Calculated properties

GFN1-xTB (tight binding) run on hexagonal WMo3S8 (space group P-6m2), (0001) biaxial strain, ε = -2.4% (remark: doubtful: it relaxed to a cell whose proportions differ from the given one's by over 8%; without LO-TO splitting) finished: maximum zone-center phonon frequency (no LO-TO splitting) = 460 1/cm
PBE+D3 run on fluorite-type Al2Cu (space group Fm-3m), at 5 GPa (remark: without LO-TO splitting) finished: maximum zone-center phonon frequency (no LO-TO splitting) = 315 1/cm
GGA-PBE run on cubic zinc telluride, (001) biaxial strain, ε = -1% (remark: without LO-TO splitting) finished: maximum zone-center phonon frequency (no LO-TO splitting) = 171 1/cm [experiment: unstrained ZnTe (zinc blende, F-43m): highest zone-centre phonon 177 cm⁻¹ (single crystal, 300 K, off-resonance Raman)]
Stillinger-Weber (force field) run on Mo2Te3S, atomically thin sheet, +2.4% equibiaxial in-plane strain (remark: without LO-TO splitting) finished: maximum zone-center phonon frequency (no LO-TO splitting) = 452 1/cm
GGA-PBEsol run on tetragonal Pb3Au2O5F2 (space group I4/mmm) (remark: without LO-TO splitting) finished: maximum zone-center phonon frequency (no LO-TO splitting) = 598 1/cm
r²SCAN run on stannite-type copper cadmium tin selenide, -2.4% (001) biaxial strain, out-of-plane dimension fixed (remark: without LO-TO splitting) finished: maximum zone-center phonon frequency (no LO-TO splitting) = 245 1/cm
GGA-PBE run on Ca3Y3Sn2 (space group Pmmm) (remark: without LO-TO splitting) finished: maximum zone-center phonon frequency (no LO-TO splitting) = 216 1/cm
r²SCAN run on MoSi2-type OsAl2, (001) biaxial strain, ε = +0.8% (remark: without LO-TO splitting) finished: maximum zone-center phonon frequency (no LO-TO splitting) = 471 1/cm
GGA-PBEsol run on tetragonal SrTi2HfO6 (space group P4/mmm) (remark: without LO-TO splitting) finished: maximum zone-center phonon frequency (no LO-TO splitting) = 847 1/cm
PET-OMat-S (machine-learned potential) run on trigonal WRu2 (space group P-3m1) (remark: without LO-TO splitting) finished: maximum zone-center phonon frequency (no LO-TO splitting) = 206 1/cm
GFN1-xTB (tight binding) run on trigonal Bi5SbSe6 (space group P3m1) (remark: without LO-TO splitting) finished: maximum zone-center phonon frequency (no LO-TO splitting) = 229 1/cm
MACE-MPA-0 (machine-learned potential) run on rhombohedral W3Ag (space group R-3m) (remark: without LO-TO splitting) finished: maximum zone-center phonon frequency (no LO-TO splitting) = 155 1/cm
PET-OMAD-S+D3(BJ) (machine-learned potential) run on trigonal In4Se3S (space group P3m1) (remark: without LO-TO splitting) finished: maximum zone-center phonon frequency (no LO-TO splitting) = 270 1/cm
PET-OMat-S (machine-learned potential) run on orthorhombic WTiO4 (space group Cmmm) (remark: doubtful: it relaxed to a cell whose proportions differ from the given one's by over 8%; without LO-TO splitting) finished: maximum zone-center phonon frequency (no LO-TO splitting) = 739 1/cm
PET-OMat-S (machine-learned potential) run on tetragonal Ti2PtCu (space group P4/mmm) (remark: without LO-TO splitting) finished: maximum zone-center phonon frequency (no LO-TO splitting) = 278 1/cm
GGA-PBEsol run on tetragonal TaNbV2O10 (space group P4) (remark: without LO-TO splitting) finished: maximum zone-center phonon frequency (no LO-TO splitting) = 986 1/cm
LDA run on Al4AsP3 (space group P-43m) (remark: without LO-TO splitting) finished: maximum zone-center phonon frequency (no LO-TO splitting) = 430 1/cm
SevenNet-l3i5 (machine-learned potential) run on tetragonal Sr2MnCoO6 (space group P4/mmm) (remark: without LO-TO splitting) finished: maximum zone-center phonon frequency (no LO-TO splitting) = 478 1/cm
GGA-PBEsol run on alpha-cristobalite GeO2 (space group P41212) (remark: without LO-TO splitting) finished: maximum zone-center phonon frequency (no LO-TO splitting) = 909 1/cm [experiment: GeO2 (rutile, P42/mnm): highest zone-centre phonon 870 cm⁻¹ (B2g Raman)]
PET-OMAD-S (machine-learned potential) run on tetragonal MgCd4S4Se (space group I-4m2) (remark: without LO-TO splitting) finished: maximum zone-center phonon frequency (no LO-TO splitting) = 348 1/cm
GGA-PBEsol run on orthorhombic Ta2SiGe (space group Pmm2), under uniaxial strain of +0.5% in the [010] direction (remark: without LO-TO splitting) finished: maximum zone-center phonon frequency (no LO-TO splitting) = 370 1/cm
Tersoff (force field) run on monoclinic SiGe (space group Cm) (remark: without LO-TO splitting) finished: maximum zone-center phonon frequency (no LO-TO splitting) = 511 1/cm [experiment: Si0.5Ge0.5 (diamond-type random alloy, Fd-3m): highest zone-centre phonon 490 cm⁻¹ (film, 300 K, Raman scattering)]
PBE+D3(BJ)-ATM run on trigonal ZrTiS2Se2 (space group P3m1) (remark: without LO-TO splitting) finished: maximum zone-center phonon frequency (no LO-TO splitting) = 340 1/cm
GGA-PBE run on hexagonal Mg3SeTe2 (space group P-6m2) (remark: without LO-TO splitting) finished: maximum zone-center phonon frequency (no LO-TO splitting) = 310 1/cm
GGA-PBEsol run on B2 cobalt aluminide, +4.5% uniaxial deformation along [111], cell otherwise fixed (remark: without LO-TO splitting) finished: maximum zone-center phonon frequency (no LO-TO splitting) = 334 1/cm
vdW-DF-cx run on orthorhombic boron nitride (space group Fmm2) (remark: without LO-TO splitting) finished: maximum zone-center phonon frequency (no LO-TO splitting) = 1388 1/cm [experiment: BN (hexagonal, AA' stacking, P63/mmc): highest zone-centre phonon 1366 cm⁻¹ (Raman spectroscopy)]
PET-OMat-S (machine-learned potential) run on tetragonal CaPbTi2S6 (space group P4/mmm) (remark: without LO-TO splitting) finished: maximum zone-center phonon frequency (no LO-TO splitting) = 394 1/cm
CHGNet 0.3.0 (machine-learned potential) run on tetragonal cadmium diarsenide (space group I4122), (001) biaxial strain, ε = +1% (remark: without LO-TO splitting) finished: maximum zone-center phonon frequency (no LO-TO splitting) = 188 1/cm
LDA run on Au3CdSn (space group P3m1) (remark: without LO-TO splitting) finished: maximum zone-center phonon frequency (no LO-TO splitting) = 177 1/cm
GGA-PBEsol run on Ga2Al2AsSb3 (space group P-4m2) (remark: without LO-TO splitting) finished: maximum zone-center phonon frequency (no LO-TO splitting) = 345 1/cm
GGA-PBEsol run on monoclinic MgSc2GeO6 (space group P21/c), P = 10 GPa (remark: without LO-TO splitting) finished: maximum zone-center phonon frequency (no LO-TO splitting) = 727 1/cm
PET-OMat-S (machine-learned potential) run on hexagonal HfCrN2 (space group P-6m2) (remark: without LO-TO splitting) finished: maximum zone-center phonon frequency (no LO-TO splitting) = 603 1/cm